When ordered In0.4Ga0.6As [No. 119] is calculated with r2SCANh, the volume is 24.8 Å³/atom.
When the strontium ruthenium phosphide SrRuP [No. 129] (under biaxial strain of -0.8% in the (001) plane) is calculated with SevenNet-0 (machine-learned potential), the energy relative to the unstrained cell is 1.787 meV/atom and the mean in-plane stress, positive in tension is -1.431 GPa.
We ran rVV10 on Bi3SbS4Br4 [No. 1] and found that its volume is 28.5 Å³/atom.
When the vanadium telluride VTe2 [No. 186] is calculated with HSE06+D3(BJ) (remark: doubtful), the volume is 24.1 Å³/atom. In experiments on VTe2 (C2/m), the volume is 24.47 Å³/atom (diffraction).
We ran DFT (r2SCAN) on As4Te3 [No. 166] and found that its lowest optical phonon at the zone centre (negative if imaginary) is 21.14 cm⁻¹.
We ran DFT (r2SCAN) on K3SbTe3 [R3m] and found that its calculated band gap is 1.17 eV.
When ordered In0.6Al0.4Sb0.4As0.6 [No. 160] (-1% uniaxial strain parallel to [1-100]) is calculated with DFT (PBEsol), the energy relative to the unstrained cell is 0.366 meV/atom and the uniaxial stress, positive in tension is -0.564 GPa.
When ThOsH6 [R-3m] (+3% biaxial strain in the (10-10) plane, other dimensions held) is calculated with hybrid DFT (HSE06), the calculated band gap is 3.11 eV.